Calculated properties

crystal	symmetry	functional	remark	result	lab value
SmRh2	Fd-3m	HSE06+D3	-	mean atomic volume 17.0 A^3/atom	volume 17.61 Å³/atom (diffraction)
ZrSeS	P3m1	PBE+D3	-	mean atomic volume 23.1 A^3/atom	-
monoclinic cerium phosphate	-	PBE	-	B0 103 GPa	bulk modulus 121 GPa (polycrystal)
scheelite-type barium molybdate	-	vdW-DF2	without LO-TO splitting	highest Γ-point phonon frequency 839 cm⁻¹	highest zone-centre phonon 892 cm⁻¹ (spontaneous Raman)
Cs2CuNbSe4	Fddd	PBE+D3	-	mean atomic volume 32.8 A^3/atom	volume 33.39 Å³/atom (293 K, diffraction)
Zn3In2S6	P3m1	optB88-vdW	-	lattice parameter a 3.898 angstrom; lattice constant c 18.413 angstrom	a = 3.87, c = 18.9 Å (diffraction)
livingstonite (HgSb4S8)	-	vdW-DF3-opt2	-	formation enthalpy -0.28 eV atom⁻¹	-
ZrSe3	P21/m	r²SCAN+D4	-	lattice parameter a 5.451 angstrom; lattice parameter b 3.768 angstrom; lattice constant c 9.570 angstrom; beta 97.51 °	a = 5.415, b = 3.753, c = 9.473 Å (295 K, powder X-ray diffraction, on the paper's own axes)